YTaN2O (space group Pmc21, No. 26), (010) surface, 6.1 Å thin film by HSE06 -> calculated smallest direct gap 2.987 eV [experiment: bulk YTaN2O (alloy, Pnma): band gap = 2.1 eV (diffuse reflectance)]
Ruddlesden-Popper strontium orthotitanate (space group I4/mmm, No. 139) by HSEsol -> calculated smallest direct gap 3.631 eV
MgCd2Se3 (space group Imm2, No. 44), (010) surface, 12.8 Å thin film by HSE06 -> calculated smallest direct gap 2.522 eV
RhGaSe3 (space group P21/m, No. 11) by LDA -> calculated smallest direct gap 0.666 eV
gallium tantalate (space group C2/m, No. 12), (100) surface, 12.0 Å thin film by PBEsol -> calculated smallest direct gap 1.861 eV
Ba4Bi2S (space group C2/m), (010) surface, 9.6 Å film by HSE06 -> calculated smallest direct gap 0.447 eV
Sr2GeNAs (space group P21/m, No. 11), (010) surface, 3.9 Å thin film by HSE06 -> calculated smallest direct gap 1.515 eV
Ga2SnTe (space group I-42d) by HISS+SOC -> calculated smallest direct gap 0.688 eV
cubic cesium hafnium bromide, (111) surface, 12.4 Å thin film by LDA -> calculated smallest direct gap 3.318 eV
HfSn2Se6 (space group P-31m, No. 162), 2D slab, 1L by PBEsol -> calculated smallest direct gap 0.644 eV
YAlCO (space group R-3m, No. 166) by PBEsol -> calculated smallest direct gap 1.082 eV
PbS2 (space group Pa-3), (110) surface, 9.7 Å film by HSE12 -> calculated smallest direct gap 2.318 eV
calcium carbonate (space group P-1, No. 2), (001) surface, 6.2 Å thin film by HISS -> calculated smallest direct gap 7.070 eV
Sn2PtSe6 (space group P-31m), sheet, 2 layers by HSEsol -> calculated smallest direct gap 1.893 eV
Pb4SSe3 (space group C2/m, No. 12), (010) surface, 4.3 Å thin film by HISS -> calculated smallest direct gap 2.473 eV
Sn2SSe3 (space group Cm, No. 8), 2D slab, 2-layer slab by r²SCAN+D3(BJ) -> calculated smallest direct gap 1.199 eV
KLiHgF6 (space group P312, No. 149), (11-20) surface, 5.4 Å thin film by r2SCAN -> calculated smallest direct gap 0.853 eV
PbZnO2 (space group P4mm), sheet, 1 layer by HSE06@PBE -> calculated smallest direct gap 2.686 eV
Ag2AuGaF6 (space group C2/m, No. 12), (010) surface, 8.5 Å thin film by HISS -> calculated smallest direct gap 4.050 eV
LuInO3 (space group Pnma, No. 62), (001) surface, 10.8 Å thin film by HISS+SOC -> calculated smallest direct gap 3.895 eV
Rb2KAt3 (space group P-3m1, No. 164), (11-20) surface, 5.2 Å thin film by PBEsol -> calculated smallest direct gap 3.198 eV
Pb3Sn2Se5 (space group R-3m, No. 166), (11-20) surface, 8.5 Å thin film by HSE12 -> calculated smallest direct gap 1.661 eV
BaZnO2 (space group Pna21) by r²SCAN+D3(BJ) -> calculated smallest direct gap 2.782 eV
SiSbTe3 (space group R-3, No. 148), 2D slab, 2-layer slab by HSE12s -> calculated smallest direct gap 1.445 eV [experiment: bulk SiSbTe3 (R-3): band gap = 0.6 eV (powder, optical absorption edge)]